1. K4HfSb2F14 (P-1): r²SCAN average partial charge on potassium by Bader partitioning 0.91 e, average partial charge on hafnium by Bader partitioning 2.89 e, average partial charge on antimony by Bader partitioning 2.22 e, average partial charge on fluorine by Bader partitioning -0.78 e
2. monoclinic Pb2Nb2O3(SeO3)4 (C2/c, No. 15): r²SCAN volume per atom 16 A^3/atom [measured: volume 15.45 Å³/atom (293 K, diffraction)]
3. orthorhombic Ca2Cu2Si3 (Cmcm, No. 63): r²SCAN unscreened plasma frequency 3.68 eV, Fermi velocity vF (rms) 5.75 ×10⁵ m/s, ρλ 22.4 ×10⁻¹⁶ Ω m², smallest intraband plasma frequency 2.92 eV, maximum plasma frequency 4.45 eV, ρ × λ (best axis) 15.4 ×10⁻¹⁶ Ω m²
4. monoclinic Y6Si2AsSe3 (C2/m, No. 12): r²SCAN L* 64, a* coordinate in CIELAB color space 2, b* (CIELAB color) 2, CIELAB chroma 3